First-principles data

Compound  Space group  System  Theory  Remark  Result  experimental value
4H-zinc(II) selenide  P63mc  (10-10) facet, 10.3-Å-thick slab  DFT (LDA)  -  E_vac − E_CBM 4.50 eV  ZnSe (F-43m): electron affinity 4.09 eV (approximate value)
WGeSi  -  (100) film, about 8 Å thick  DFT-PBEsol  -  vacuum work function 4.91 eV  -
Nb4S5Se3  P3m1  chlorine-on-sulfur substitution (site 4 of 5), 20% Cl substitution  PBE+D3(BJ)  doubtful: the average over energy may be far from the value at the Fermi level itself, and can even change the other way  electronic density of states near the Fermi level (within about 0.4 eV) 0.543 states/eV per atom  -
MgCdZnS3  C2221  -  DFT-PBEsol  -  calculated energy gap 2.01 eV  -
ZrSiC2  R3m  arsenic-on-carbon substitution (3-fold site), substitution level 1/14  DFT-PBEsol  -  a-axis length 3.336 Å; length of lattice vector c 16.98 Å; mean dopant-site bond length (CN = 3) 2.461 Å; relative change in volume per atom 3.627 %  -
NbW2TiO8  Pmmm  -  DFT-PBEsol  -  a-axis length 2.806 Å; unit-cell parameter b 6.832 Å; length of lattice vector c 6.886 Å; mass per unit volume 8.005 g/cc; mean NN distance 1.978 Å; avg. distance from W to its 6 NNs 2.006 Å  -
AlIn6P3Sb4  Cm  titanium-on-indium substitution (site 4 of 6), substitution level 1/18  DFT (LDA)  doubtful: the moment doesn't fit the electron count, so bands are partly filled on this k-mesh  total spin moment per cell 0.896 μB; largest single-site spin moment (m_max) 0.612 μB  -
L12 AuPd3  Pm-3m  neutral missing palladium atom, 32-atom simulation cell  DFT-PBE  doubtful  electronic density of states near the Fermi level (within about 0.4 eV) 1.193 states/eV per atom  -
zinc-blende indium(III) phosphide  -  (110) facet, 8.3-Å-thick slab  DFT-PBEsol  -  calculated energy gap 1.26 eV  bulk InP (F-43m): band gap 1.35 eV (300 K)
CsI (caesium iodide)  -  (110)-oriented film, approx. thickness 10 Å, Rb instead of the outermost Cs  DFT-PBE  -  mean NN distance 3.907 Å; distance between the outermost atomic planes 6.447 Å; distance from a substituent to the closest unsubstituted atom of the slab 3.834 Å  -
GeSb2Se2Te2  R3m  neutral Ge vacancy, 28-atom cell  r2SCANh  -  calculated largest gap near E_F 0.344 eV; calculated HOMO-LUMO gap 0.000 eV  -
Al2O3 (aluminium oxide)  R3m  (11-20) facet, 9.1-Å-thick slab  HSE06@PBE  -  calculated E_g^dir 5.288 eV  bulk Al2O3 (alpha (corundum), R-3c): optical gap 8.7 eV (optical absorption)